Calculated properties

Formula; Symmetry; Case; Method; Remark; Result; experiment
Pt5Ag4; No. 139; -; optB88-vdW; doubtful: it includes the strain energy of another functional's geometry; formation energy 0.02 eV per atom; -
3C-AlN; -; (001)-plane biaxial strain: -3%; r2SCAN; without LO-TO splitting; highest zone-center phonon 717 cm⁻¹; AlN (F-43m): highest zone-centre phonon = 646 cm⁻¹ (film, infrared spectroscopic ellipsometry)
FeAgNi; I4mm; -; PBEsol; without LO-TO splitting; highest zone-center phonon 257 cm⁻¹; -
ordered Ba0.5Ca0.5As; No. 187; uniaxial [1-100] strain of +2%, laterally clamped; LDA; -; lowest optical phonon at the zone centre (negative if imaginary) 90.91 cm⁻¹; -
Ca2Au; No. 139; -; r2SCAN; -; "resistivity from phonons at 300 K (in the basal plane) 13.15 μΩ cm; resistivity from phonons at 300 K (along c) 12.61 μΩ cm; electron-phonon coupling constant λ 0.248; electrons' mean free path at 300 K 11.82 nm"; -
In2Al; P4/mmm; -; HSE06; doubtful; mean Fermi velocity 10.95 10⁵ m/s; -
Lu2RuAgC; No. 123; -; r2SCAN; -; resistivity times mean free path, ρλ (along c) 9.558 10⁻¹⁶ Ω m²; -
Cs2PbZn2Se3S; No. 8; -; HSE06; -; volume 30.6 Å³ per atom; -
Hf2TiTe3H6; No. 8; -; TM; -; formation energy -0.56 eV per atom; -
Mo4C3; Cmmm; -; r2SCAN; -; "density 8.927 g/cm³; mean distance to the nearest neighbour 2.146 Å; lattice constant a 6.046 Å; lattice constant b 8.560 Å; lattice constant c 3.018 Å; mean distance from the Mo site to its first shell of neighbours 2.163 Å"; -
SiC3; No. 157; -; TASK; -; computed band gap 2.22 eV; -
AgAuS; No. 11; -; SevenNet-l3i5+D3(BJ) (machine-learned potential); -; volume 22.2 Å³ per atom; -
ZnAlBO4; No. 82; -; LDA; -; volume 9.8 Å³ per atom; -
NaSrInF6; No. 149; P = 5 GPa; rMS-RPBEl; -; volume 15.6 Å³ per atom; -
HfTaCS; P-6m2; -; PBEsol; -; "density of states within about 0.2 eV of the Fermi level 0.320 states/eV per atom; shear modulus (Hill average) 129.4 GPa; Young's modulus (Hill average) 321.9 GPa; elastic constant C11 354.1 GPa; elastic constant C12 105.8 GPa; elastic constant C13 152.2 GPa"; -
Mg4AuIn; No. 97; -; PET-OMat-S (machine-learned potential); without LO-TO splitting; highest zone-center phonon 245 cm⁻¹; -
ScBiAl2O6; No. 146; -; r2SCAN; -; "hole mass (harmonic mean over directions) 1.600 m_e; shear modulus (Hill average) 102.9 GPa; Young's modulus (Hill average) 257.9 GPa; highest zone-centre vibration of the computed cell 737.5 cm⁻¹; energy of mixing from BiAlO3 and ScAlO3 in the R3c structure 44.00 meV/atom; Poisson's ratio (Hill average) 0.254"; -
Hf2MoIn; No. 123; P = 2 GPa; PET-OMat-S (machine-learned potential); -; volume 19.9 Å³ per atom; -
Mg4ZnO5; R3m; -; SevenNet-l3i5 (machine-learned potential); -; bulk modulus 118 GPa; -
Ba2NbO4; No. 139; -; MACE-MPA-0 (machine-learned potential); -; "shear modulus (Hill average) 43.59 GPa; Young's modulus (Hill average) 110.6 GPa; elastic constant C11 170.7 GPa; elastic constant C12 35.73 GPa; elastic constant C13 49.00 GPa; elastic constant C33 114.5 GPa"; -
Hf3S5Te; R3; -; PET-OMat-S+D3(BJ) (machine-learned potential); -; "shear modulus (Hill average) 25.51 GPa; Young's modulus (Hill average) 61.21 GPa; elastic constant C11 120.5 GPa; elastic constant C12 20.10 GPa; elastic constant C13 8.31 GPa; elastic constant C33 38.82 GPa"; -
scrutinyite-type SnO2; -; +1.8% shear deformation between [010] and [100]; rigid-ion Morse (force field); -; "energy relative to the unstrained cell 1.635 meV/atom; shear stress 2.437 GPa"; -
BaAgZn2Ga; Imm2; -; PBEsol; -; lowest optical phonon at the zone centre (negative if imaginary) 36.23 cm⁻¹; -
Ca2TlInBr5Cl; P1; -; LDA; doubtful: it includes the strain energy of another functional's geometry; formation energy -1.76 eV per atom; -
Mg2Zn2S3Te; Cmmm; on the lattice of Mg2Cd2S3Te; PBEsol; -; lowest optical phonon at the zone centre (negative if imaginary) -128.5 cm⁻¹; -
RbIrSe2; No. 166; -; r2SCAN+rVV10; -; computed smallest direct gap 1.376 eV; -
LaY3C8; No. 71; -; HSE06; -; bulk modulus 113 GPa; -
Na2PbGeTe2Se2; No. 42; -; HSE06; -; computed band gap 1.50 eV; -
GaAlSb2; Pmn21; -; PBEsol; -; volume 28.8 Å³ per atom; -
CsNaS; No. 166; -; PBEsol; -; computed smallest direct gap 2.322 eV; -
Cu3C; No. 167; at the lattice parameters of Ni3C; MS-B86bl; -; density of states within about 0.4 eV of the Fermi level 0.486 states/eV per atom; -
As2Se3; No. 164; +2.4% biaxial strain parallel to (0001), zero out-of-plane strain; r2SCAN+D3(BJ); -; "energy relative to the unstrained cell 11.25 meV/atom; mean in-plane stress, positive in tension 3.066 GPa"; -